Cd$_3$HgSe$_3$Te [P3m1, No. 156] by Stillinger-Weber (force field) → Voigt–Reuss–Hill shear modulus 24.34 GPa, E$_{Hill}$ 62.66 GPa, single-crystal elastic constant C11 80.98 GPa, single-crystal elastic constant C12 32.38 GPa, single-crystal elastic constant C13 31.14 GPa, single-crystal elastic constant C33 90.61 GPa
Ti2Si3C5 [R3m], +1.6% uniaxial strain along [1-100] by GGA-PBEsol → V/N 11 Å³/atom
TiMoSi$_4$ [Amm2, No. 38], +0.8% uniaxial strain along [100] by PET-OMAD-S (machine-learned potential) → V/N 14 Å³/atom
L10 ZnPd [P4/mmm, No. 123] by CHGNet 0.3.0 (machine-learned potential) (remark: doubtful: it relaxed to a cell whose proportions differ from the given one's by over 8%) → V/N 15 Å³/atom; vs measured: volume 14.06 Å³/atom (diffraction)
ordered Hg$_{0.5}$Zn$_{0.5}$ [P-6m2, No. 187] by GGA-PBE (remark: doubtful) → average electron speed at the Fermi level 12.06 10⁵ m/s
SiC [P6$_3$/mmc, No. 194] by GGA-PBEsol → density 3.987 g/cm^3, mean nearest-neighbour (NN) spacing 2.029 Å, a 2.853 Å, lattice parameter c 4.737 Å, minimum Si–neighbor distance d$_{min}$ 2.029 Å; vs measured: SiC (α, P63mc): density 3190 kg/m³ (ceramic)
Fe3Si [Pm-3m], on the lattice of Fe3Ge by r²SCAN → N(E) within ~0.2 eV of E$_F$ 0.410 states/eV per atom, average electron speed at the Fermi level 5.141 10⁵ m/s, spin polarization P close to the Fermi level 1.49 %, largest on-site spin moment 2.712 μ_B; vs measured: unstrained Fe3Si (Cu2MnAl type, Fm-3m): ordered moment 2.15 μB (for Fe, Fe II site)
argutite (GeO$_2$), at 12 GPa by PET-MAD-S 1.6 (machine-learned potential) → V/N 9 Å³/atom; vs measured: GeO2 (P42/mnm) at ambient pressure: volume 9.20 Å³/atom (diffraction)
GeSi$_2$ [P3m1, No. 156] by r²SCAN → theoretical minimum direct energy gap 1.443 eV
monoclinic InSe [C2/m, No. 12] by PBE+D3(BJ) → a 11.88 Å, unit-cell parameter b 4.138 Å, lattice parameter c 4.505 Å, density 6.214 g/cm^3, mean nearest-neighbour (NN) spacing 2.688 Å, ∠(a, c) of the conventional cell 110.8 deg; vs measured: InSe (phase not stated): density 5.55 g/cm³
Ni$_2$PClBr$_2$, two-dimensional (2D) nanosheet, -1.5% uniaxial strain in its plane, at right angles to a shortest lattice vector by RPBE → N(E) within ~0.2 eV of E$_F$ 0.407 states/eV per atom, spin polarization P close to the Fermi level 4.84 %, largest on-site spin moment 0.847 μ_B, 2D uniaxial stress σ (positive in tension) -0.770 N/m
Y$_2$ScInN$_4$ [P2/m, No. 10] by GW (G0W0@PBE) → theoretical energy band gap 1.5 eV
ordered Hf$_{0.625}$Zr$_{0.375}$Si [C2, No. 5] by vdW-DF-cx (remark: doubtful: it includes the strain energy of another functional's geometry) → formation enthalpy -0.9 eV atom⁻¹
SnC [P6$_3$mc, No. 186] by GGA-PBE → directionally averaged hole effective mass (harmonic mean) 0.229 mₑ
TiW4 [Fmmm] by GGA-PBEsol → N(E) within ~0.2 eV of E$_F$ 0.681 states/eV per atom, intraband plasma frequency ω$_p$ (isotropic average) 6.514 eV, direction-averaged resistivity scaling figure of merit (ρ$_{0λ}$) 8.156 10⁻¹⁶ Ω m²
CdAl [Pm-3m, No. 221] by GGA-PBEsol (remark: doubtful) → average electron speed at the Fermi level 15.36 10⁵ m/s, relative energy E$_{rel}$ (reference: Fd-3m structure) 28.84 meV atom⁻¹
SnHfTe4 [I-4], ε_biax = -1.2% in the (001) plane by GGA-PBE → energy relative to the unstrained structure 0.364 meV atom⁻¹, direction-averaged in-plane stress σ$_{ip}$ (positive for tension) -0.087 GPa
ordered PbS$_{0.5}$Te$_{0.5}$ [R-3m, No. 166], +1% biaxial strain in the (11-20) plane by PET-OMAD-S (machine-learned potential) → V/N 30 Å³/atom
perovskite KTaO$_3$, +1% biaxial strain in the (001) plane by GGA-PBEsol → theoretical minimum direct energy gap 2.641 eV; vs measured: unstrained KTaO3 (Pm-3m): smallest direct gap 4.35 eV (single crystal, spectroscopic ellipsometry)
ordered InTe$_{0.5}$Se$_{0.5}$, two-dimensional (2D) nanosheet, -3% biaxial strain in its plane by GGA-PBEsol (remark: doubtful) → conduction band minimum below the vacuum level 4.1 eV
ordered Sn$_{0.25}$Ge$_{0.75}$S [Pm, No. 6] by HSE03 → theoretical minimum direct energy gap 1.644 eV; vs measured: Sn0.25Ge0.75S (Pnma): smallest direct gap 1.43 eV (nanostructure, diffuse reflectance)
breithauptite (NiSb) by AM05 (remark: without LO-TO splitting) → top zone-centre optical mode 288 cm^-1
RbLiFBr [R3m, No. 160] by r2SCAN+D4 → theoretical minimum direct energy gap 4.864 eV
InGaPAs [Pm], -1.5% biaxial strain in the (100) plane by GGA-PBEsol → first-shell In bond distance (max.) 2.585 Å, lattice strain perpendicular to the (100) planes 0.849 %
AlBN$_2$ [R3m, No. 160], +1% biaxial strain in the (0001) plane by GGA-PBE (remark: without LO-TO splitting) → top zone-centre optical mode 1005 cm^-1
W$_3$HfS$_8$ [P-6m2, No. 187], on the lattice of W3VS8 by GGA-PBE → theoretical energy band gap 0.0 eV
ZrSi [Cmmm] by PET-MAD-S 1.6 (machine-learned potential) → relative energy E$_{rel}$ (reference: Pnma structure) 437.9 meV atom⁻¹
Zr6Mn7Ga8Sn8 [I4/mmm] by GGA-PBE → V/N 19 Å³/atom
HfCo$_2$Si [P4/mmm, No. 123] by CHGNet 0.3.0 (machine-learned potential) (remark: doubtful: it relaxed to a cell whose proportions differ from the given one's by over 8%) → V/N 13 Å³/atom
GeSi$_2$N$_4$ [R3m, No. 160], +2.4% biaxial strain in the (11-20) plane by SevenNet-0 (machine-learned potential) → V/N 9 Å³/atom
MgCu$_2$TiO$_4$ [P-6m2, No. 187] by rigid-ion Morse (force field) → V/N 10 Å³/atom
ordered Ge$_{1.5}$Si$_{1.5}$N$_4$ [P-6, No. 174], +3% biaxial strain in the (0001) plane by GGA-PBEsol → lattice strain perpendicular to the (0001) planes -1.099 %